Calculated properties

Crystal & Symmetry & Theory & Theoretical band gap [eV] & expt. \\
\hline
Ag3AsS3 & R3c & HSE06@PBE & 1.67 & optical gap 2.01 eV (with the transitions taken as indirect, at an unstated temperature, from a Tauc plot) \\